First-principles data

Formula; Space group; Case; Functional; Calculated smallest direct gap [eV]; experiment
AsB2Sb; R3m, No. 160; -; LAK; 1.770; -
4H-SiC; P63mc; +3.6% biaxial strain in the (0001) plane, other dimensions held; GW (G0W0@PBE); 4.072; unstrained SiC (cubic, F-43m): smallest direct gap = 6.0 eV (300 K)
TaVO5; Pm; -; PBE; 1.383; -
NaBrF6; R-3; -; PBE; 3.693; -
GaSSeTl; -; free-standing 2D crystal; WC; 0.426; -
Hg3MgTe5Zn; Cm, No. 8; in the unit cell of MgCd3ZnTe5; HSE06@PBE; 0.899; -
C2K2Pd; P-3m1, No. 164; -; HSE06; 2.268; smallest direct gap = 2.55 eV (powder, diffuse reflectance)
CdCu4MgSe8Si2; Pm, No. 6; -; PBEsol; 0.592; -
GeSi3C4; P3m1; on the lattice of SnSi3C4; HSE06@PBE; 4.244; -
F6Rb2Si; Fm-3m, No. 225; ε_[111] = +1%, uniaxial; mBJ; 11.73; -
S7SeSn4; R3m, No. 160; -; HSE06@PBE; 1.715; -
CO2Ti2; I-4m2, No. 119; ε_[100] = +2%, uniaxial; HSE06; 1.834; -
half-Heusler AsCoTi; -; under an applied pressure of 2.5 GPa; r²SCAN+rVV10; 2.259; -
Li2RhScO4; P-3m1; -; r2SCAN; 1.752; -
AlInN2; R3m, No. 160; -; HSE06; 1.941; Al0.5In0.5N (alloy, wurtzite, P63mc): optical gap = 2.56 eV (film, sputtered on sapphire, degenerate n-type 10^20-10^21 cm-3, Burstein-Moss shifted)
BaO6Sn3Sr2; C2, No. 5; -2.4% (001) biaxial strain; HSE03; 0.561; -
Sb2Se3; Pnma, No. 62; +2.25% (100) biaxial strain; HSE06@PBE; 1.300; unstrained Sb2Se3 (orthorhombic, Pnma): smallest direct gap = 1.17 eV (298 K)
Ga2SSe; -; free-standing 2D crystal; HSE06@PBE; 2.976; -
ilmenite CdO3Ti; -; -; PBE0; 5.464; CdO3Ti (R-3): band gap = 4.03 eV (film, 174.85 nm, UV-Vis transmission)
AlO4RbSi; P63, No. 173; ε_[11-20] = +3%, uniaxial; HSE06@PBE; 6.143; -
t-O2Zr; -; +2.4% (001) biaxial strain; TPSS; 3.884; O2Zr (tetragonal, P42/nmc): smallest direct gap = 5.87 eV (film, nanostructure, 5 nm layers in Al2O3 nanolaminate, Al2O3 absorption subtracted, optical transmission and reflection)
PbSb2O6-type SrSb2O6; P-31m; -1.5% biaxial strain in the (0001) plane; GLLB-SC; 6.024; -
MgSc2O4; I4/mmm; -; LAK; 3.693; -
Pb4S2SnTe3; C2/m, No. 12; (001) biaxial strain, ε∥ = +1%, ε⊥ = 0; HSE06; 0.492; -